formula; space group; system; theory; remark; result; experiment
calcium nickel tin oxide (CaNi2Sn2O7); I4/mmm; -; rigid-ion Morse (force field); not the ground state; lowest q = 0 optical phonon frequency ν_opt (minus sign if imaginary) -27.70 cm-1; -
calcium rhodium gallium silicide (CaRh2GaSi); I4mm; 5 GPa; r2SCAN; -; "length of lattice vector a 4.103 Å; c 9.911 Å; D_calc 6.840 g/cc; mean nearest-neighbour (NN) spacing 2.513 Å; d_min(Rh–first shell) 2.323 Å; d_max from Rh to its first coordination shell 2.453 Å"; -
strontium ruthenium oxide (SrRuO3); I4/mcm; [001] axis strained by +2%, remaining dimensions unchanged; PBEsol+DMFT; -; calculated bandgap 0.0 eV; unstrained SrRuO3 (Pnma): band gap 0 eV (a metal, no gap)
Ni-Zn-Al compound NiZnAl4; I4_1/amd; -; HSE06; doubtful: it includes the strain energy of another functional's geometry; E_f -0.2 eV atom⁻¹; -
Fe2CoPb; F-43m; -; HSE06; doubtful: the run may have ended in a false, metastable or unconverged electronic or spin state; lowest q = 0 optical phonon frequency ν_opt (minus sign if imaginary) -201.3 cm-1; -
Sr2CaMgZn2N4; Amm2; -; mTASK; -; conduction-band effective mass 0.37 m0; -
ordered Sn2Te0.5S2.5; Cm; -; rVV10; -; "mean density of states in a window of roughly ±0.4 eV centred on EF 0.414 states/eV per atom; VRH shear modulus G 13.48 GPa; Young's modulus E in the Hill approximation 36.12 GPa; highest Γ-point phonon frequency of the simulation cell 251.2 cm-1; ν_VRH 0.340"; -
strontium copper silicide (SrCuSi); P6_3/mmc; -; PBEsol; -; lowest q = 0 optical phonon frequency ν_opt (minus sign if imaginary) 83.81 cm-1; -
Nb-Cu-Zn compound NbCu2Zn3; P4/mmm; -; PBEsol; -; "lowest q = 0 optical phonon frequency ν_opt (minus sign if imaginary) 107.6 cm-1; phonon-induced electrical resistivity parallel to the basal plane at 300 K 10.47 micro-ohm cm; c-axis resistivity due to electron-phonon scattering at 300 K 16.71 micro-ohm cm; electron-phonon coupling parameter 0.454; mean free path le of conduction electrons at 300 K 8.732 nm"; -
AgBO2; Cc; -; r2SCAN; -; "lowest q = 0 optical phonon frequency ν_opt (minus sign if imaginary) 51.58 cm-1; average high-frequency dielectric constant 3.293; mean long-wavelength refractive index 1.815"; -
gallium niobium oxide (GaNbO4); I-4; -; PBEsol+DMFT; -; "largest persistent d-electron local moment in the paramagnet 0.045 Bohr magnetons; largest instantaneous d-electron local moment 1.389 Bohr magnetons"; -
Mo-Cr compound Mo3Cr; Immm; +2% isotropic strain within the (001) plane; PBEsol; -; "mean density of states in a window of roughly ±0.2 eV centred on EF 0.717 states/eV per atom; mean Fermi velocity ⟨vF⟩ 5.812 10⁵ m/s; E_strain 14.86 meV atom⁻¹; mean in-plane stress σ∥ (positive = tensile) 7.946 GPa"; -